Computed values

BaGeRhSr (#160) by r2SCAN -> phonon-limited resistivity at 300 K 73 μΩ cm
CuNbPdRu (#47) by r2SCAN -> phonon-limited resistivity at 300 K 16 μΩ cm
Mg2TiSn (P4/mmm) by r2SCAN -> phonon-limited resistivity at 300 K 18 μΩ cm
AgIn2 (#225) by PBEsol -> phonon-limited resistivity at 300 K 8 μΩ cm
IrO2 (P42/mnm), +3% uniaxial strain along [001], other dimensions held by r2SCAN -> phonon-limited resistivity at 300 K 9 μΩ cm; vs experimental value: unstrained IrO2 (P42/mnm): resistivity = 30 μΩ cm (295 K)
AsMg2Ni3 (#166) by PBEsol -> phonon-limited resistivity at 300 K 14 μΩ cm
PtSbTe (#31) by PBEsol -> phonon-limited resistivity at 300 K 31 μΩ cm
AuGaLi2 (#216) by PBEsol -> phonon-limited resistivity at 300 K 8 μΩ cm